Simulation summary

Compound  Symmetry  Case  Theory  Remark  Result  measured
Sc5Co4Ga  P4/mmm  (110) surface, 4.4 Å film  HSE06  doubtful: it includes the strain energy of another functional's geometry  surface energy γ 1.71 J m⁻²  -
ZrTi2H4  Fd-3m  W substituting for Ti, 1 in 16  HSE06  -  calculated highest occupied to lowest unoccupied eigenvalue gap 0.000 eV  -
Cr<sub>3</sub>Pd<sub>2</sub>(110) surface  No. 139  film thickness 3.9 Å  MS-B86bl  -  mean density of states in a window of roughly ±0.2 eV centred on E<sub>F</sub> 1.023 states/eV per atom  -
rutile SnO2  P42/mnm  -  DD-RSH-CAM  -  calculated band gap 4.11 eV  band gap = 3.6 eV (bulk)
MnC₂O₆  R3̄, no. 148  nanosheet, thickness 1 layer  MS-B86bl  -  ionisation energy 7.74 eV  -
ordered Cd<sub>0.2</sub>Hg<sub>0.2</sub>Zn<sub>0.6</sub>Te(11-20) surface  No. 160  film thickness 6.6 Å  r2SCAN  -  surface energy γ 0.26 J m⁻²  -
Pd  Fm-3m  -  HISS  -  mean density of states in a window of roughly ±0.2 eV centred on E<sub>F</sub> 1.371 states/eV per atom; average v<sub>F</sub> 3.921 10⁵ m/s  -
SnZnS<sub>2</sub>  No. 186  ultrathin sheet, 1L nanosheet  HISS  doubtful  ionisation energy 4.74 eV  -
AuGeP<sub>2</sub>(110) surface  No. 122  film thickness 9.8 Å  r2SCAN  -  work function φ 5.19 eV  -
Ge<sub>2</sub>N<sub>2</sub>O  No. 36  -  HSE06  -  calculated largest spacing between adjacent energy levels near the Fermi level 4.451 eV; calculated highest occupied to lowest unoccupied eigenvalue gap 4.451 eV  -
YRhAl<sub>5</sub>  No. 123  -  HSE06  -  bulk modulus K 101 GPa  -
Ti<sub>6</sub>ZnGa  No. 123  V<sub>Ti</sub> (q = 0) (next to 2 Ga, 8 Ti and 2 Zn), 32 atoms per supercell  r2SCAN  -  mean outward displacement of first-shell atoms from the defect site -0.027 Å; maximum atomic displacement in the host lattice 0.088 Å  -
cubic spinel Zn2GeO4  Fd-3m  -  SevenNet-l3i5 (machine-learned potential)  -  atomic volume 10.8 Å^3/atom  Zn2GeO4 (R-3): volume = 13.41 Å³/atom (diffraction)
Rb<sub>2</sub>PdH<sub>2</sub>  No. 139  -  r2SCAN+rVV10+SOC  -  calculated lowest direct bandgap 1.461 eV  -
AgRh<sub>3</sub>Ni<sub>4</sub>Pt  No. 8  -  r2SCAN  -  mean density of states in a window of roughly ±0.4 eV centred on E<sub>F</sub> 1.013 states/eV per atom; near-E<sub>F</sub> spin polarization -49.47 %; largest atomic spin magnetic moment 1.020 μ_B; ΔH<sub>mix</sub> relative to AgRh<sub>3</sub>Pt<sub>5</sub> (Fmm2) and AgRh<sub>3</sub>Ni<sub>5</sub> (Fmm2) -19.03 meV/atom  -
IrB (iridium monoboride)  No. 194  V<sub>B</sub> (q = 0), 32 atoms per supercell  PBEsol  -  mean density of states in a window of roughly ±0.4 eV centred on E<sub>F</sub> 0.302 states/eV per atom  -
Sr3SbBr3  Pm-3m  -  B1WC  -  calculated largest spacing between adjacent energy levels near the Fermi level 2.356 eV; calculated highest occupied to lowest unoccupied eigenvalue gap 2.356 eV  -
SrMg<sub>2</sub>O<sub>3</sub>(010) surface  No. 71  film thickness 4.1 Å  HSE06  -  calculated lowest direct bandgap 4.376 eV  -
In<sub>6</sub>GaBi  No. 123  Pb<sub>In</sub> (next to 4 Ga and 8 In), 1/24 substitution  PBEsol  -  mean density of states in a window of roughly ±0.4 eV centred on E<sub>F</sub> 0.476 states/eV per atom  -
Sn<sub>2</sub>Ge<sub>5</sub>  No. 2  Si<sub>Ge</sub> (site 2 of 5), 1/20 substitution  PBEsol  -  substitutional energy 0.10 eV  -
BeZn3Te4  I-42m  (100) surface, 6.0 Å film  HISS  -  E<sub>vac</sub> − E<sub>CBM</sub> 4.50 eV  -
double perovskite cesium sodium iron chloride  -  V<sub>Cl</sub> (q = 0), 30-atom supercell, elemental reference states  PET-OMat-S (machine-learned potential)  -  E<sub>form</sub> 1.23 eV  -
MgZrO<sub>3</sub> (magnesium zirconate)  No. 148  (10-11)-oriented surface, film thickness 8.8 Å  r2SCAN+D3(BJ)-ATM  -  surface energy γ 1.73 J m⁻²  -
Ag2HgGeSe4  I-42m  -  r2SCAN+D3(BJ)  -  heat of formation -0.22 eV/atom  -
Mo<sub>2</sub>Cr(0001) surface  No. 164  film thickness 13.2 Å  r2SCAN  -  mean density of states in a window of roughly ±0.2 eV centred on E<sub>F</sub> 0.856 states/eV per atom  -
ordered Hf<sub>0.5</sub>Zr<sub>0.5</sub>STe  -  V<sub>Zr</sub> (q = 0) in a sheet, 36 atoms per supercell  HSE06  doubtful  calculated largest spacing between adjacent energy levels near the Fermi level 0.323 eV; calculated highest occupied to lowest unoccupied eigenvalue gap 0.323 eV; total spin magnetic moment of the cell 2 μ_B  -
Zr<sub>3</sub>Pd<sub>2</sub>Zn<sub>7</sub>  No. 12  V<sub>Pd</sub> (q = 0), 36 atoms per supercell  r2SCAN  -  mean outward displacement of first-shell atoms from the defect site -0.115 Å; maximum atomic displacement in the host lattice 0.157 Å  -
Ir<sub>2</sub>MnTe<sub>6</sub>(010) surface  No. 12  film thickness 5.9 Å  HSE06  -  work function φ 4.97 eV  -
SrPbSe2  R-3m  (11-20) surface, 6.5 Å film  HSE06  -  E<sub>vac</sub> − E<sub>CBM</sub> 3.20 eV  -
FeNi<sub>2</sub>Pt<sub>4</sub>  No. 71  -  PBEsol  -  theoretical density 16.95 g/cm^3; ⟨d<sub>NN</sub>⟩ 2.628 Å; lattice parameter a 2.690 Å; unit cell dimension b 3.670 Å; c-axis lattice parameter 18.93 Å; mean Ni–neighbor distance (12 nearest neighbors) 2.660 Å  -
BaRuO<sub>3</sub> (barium ruthenate)  No. 186  F<sub>O</sub>, 8.33% F substitution  HSE06  doubtful: the cells may differ in a second way, such as a distortion that only some of them made, so their differences needn't come from the stated change  mean density of states in a window of roughly ±0.4 eV centred on E<sub>F</sub> 0.162 states/eV per atom  -
TiAu9  C2/m  (010) surface, 8.0 Å film  EAM (force field)  -  surface energy γ 1.04 J m⁻²  -